DFT-LDA predicts that B2 PdCu (Pm-3m) has a volume per atom of 12.6 Å³ per atom. In experiments on it, the volume is 13.34 Å³/atom (diffraction).